[mBEEF] Hg3SSe2 [P3m1, No. 156], 2 GPa: V/N = 27.4 Å³/atom
[r2SCAN meta-GGA] ScInAu2Se3S [P1, No. 1]: V/N = 24.8 Å³/atom
[DFT (PBEsol)] Zn2Cd2Mg2SeS5 [P1, No. 1]: low-frequency dielectric constant = 8.6
[DFT (PBEsol)] Cu8Co [I4/mmm], on the lattice of Cu8Al: lowest optical-branch frequency at the BZ center (negative for an imaginary mode) = 143.5 cm⁻¹
[SevenNet-0 (machine-learned potential)] BiPbPtO6 [P312, No. 149], +2.4% (0001) biaxial strain: lowest optical-branch frequency at the BZ center (negative for an imaginary mode) = 59.28 cm⁻¹
[HSE06 hybrid DFT] Zn2Cd2S3Se [P3m1, No. 156]: computed E_g^dir = 1.843 eV
[HSEsol] cubic Laves phase Rh2Ca: V/N = 17.0 Å³/atom
[optB86b-vdW] Mo3TiB4 [Pmm2, No. 25]: V/N = 10.3 Å³/atom
[r2SCAN meta-GGA] Mg2Ge3S3Se2 [R-3m, No. 166]: ΔE_f = -0.67 eV/atom
[HSE06+D3] BiSeI [P6_3mc, No. 186]: computed E_g^dir = 2.263 eV [experiment: BiSeI (Pnma): smallest direct gap = 1.39 eV (film, room-temperature photoluminescence peak)]
[DFT (PBEsol)] NbWC2 [P31m, No. 157]: bulk resistivity at room temperature = 48.7 μΩ-cm
[HSE06 hybrid DFT] Au2PtHf [P4/mmm, No. 123]: C13 = 158.9 GPa, C33 = 174.4 GPa, C44 = 4.19 GPa, Poisson's ratio from the Hill-averaged bulk and shear moduli = 0.483, longitudinal wave velocity of the polycrystalline aggregate = 3.171 km s⁻¹, isotropic aggregate V_S = 0.568 km s⁻¹
[DFT (PBEsol)] marcasite-type RuTe2 [Pnnm]: V/N = 22.8 Å³/atom [experiment: volume = 22.66 Å³/atom (diffraction)]
[DFT (PBEsol)] zincblende GaSb [F-43m, No. 216], +2.4% (111) biaxial strain: V/N = 29.6 Å³/atom
[DFT (PBEsol)] ZrHfGe2O8 [I-4m2, No. 119], +1.6% (100) biaxial strain: computed E_g^dir = 4.005 eV
[HSE06 hybrid DFT] ZrZn [Pnma]: computed band gap E_g = 0.00 eV